α-SnO, +1.2% biaxial strain parallel to (001) by PBE+D3(BJ) -> atomic volume 17.8 A^3/atom [experimental value: unstrained SnO (P4/nmm): volume 17.46 Å³/atom (diffraction)]
ferroelectric LiNbO3 (R3c) by PBEsol -> computed minimum vertical band gap 3.509 eV [experimental value: smallest direct gap 3.8 eV (single crystal, optical absorption)]
GaN by PET-OMAD-S+D3(BJ) (machine-learned potential) -> minimum optical phonon frequency ω_min at the Γ point (imaginary modes negative) 131.1 cm-1
tetragonal InAlSb2 (P-4m2), -2.25% biaxial strain parallel to (001) by PBEsol -> minimum optical phonon frequency ω_min at the Γ point (imaginary modes negative) 43.79 cm-1
rhombohedral MgMnO2 (R3m) by PBE -> largest single-site spin moment (m_max) 4.397 μ_B
As2STe2 (Cm) by r2SCAN+D3(BJ) -> atomic volume 26.9 A^3/atom
monoclinic MgCd4O5 (Cm), at 2.5 gigapascals by r2SCAN -> computed minimum vertical band gap 0.556 eV
monoclinic ScInSi2O7 (C2), ε_biax = +2% in the (010) plane, all other strains zero by PBE (remark: doubtful) -> harmonic mean of the directional hole effective masses 2.453 mₑ
monoclinic TaNb5Mo6Al4 (C2), -2.4% biaxial strain parallel to (001) by r2SCAN -> atomic volume 15.7 A^3/atom
cubic BaZrO3 (Pm-3m), using the BaTiO3 cell parameters by r2SCAN -> computed band gap E_g 4.04 eV [experimental value: unstrained BaZrO3 (cubic perovskite, Pm-3m): band gap 5.3 eV]
rock-salt CaTe, ε_[001] = +1%, uniaxial by HSE06@PBE -> computed band gap E_g 2.35 eV [experimental value: unstrained CaTe (Fm-3m): optical gap 4.1 eV]
RbSbF6 (R-3) by GW (G0W0 from PBE) -> computed band gap E_g 9.75 eV
monoclinic Hg2SSe (Cm), +1.6% biaxial strain parallel to (010) by LDA -> strain energy 3.210 meV per atom, average in-plane normal stress (+ tensile, − compressive) 1.237 GPa
Si2CSn (Pmm2), at 2.5 GPa by revTPSS -> electronic DOS in a window of about ±0.2 eV centered on the Fermi energy 0.239 states/eV per atom, mean Fermi speed 8.620 10⁵ m/s
half-Heusler TiPtGe (F-43m), +1.6% biaxial strain in the (001) plane, other dimensions held by GLLB-SC -> computed minimum vertical band gap 2.209 eV
cubic BaCuGaH6 (F-43m) by PBE -> enthalpy of formation -0.04 eV atom⁻¹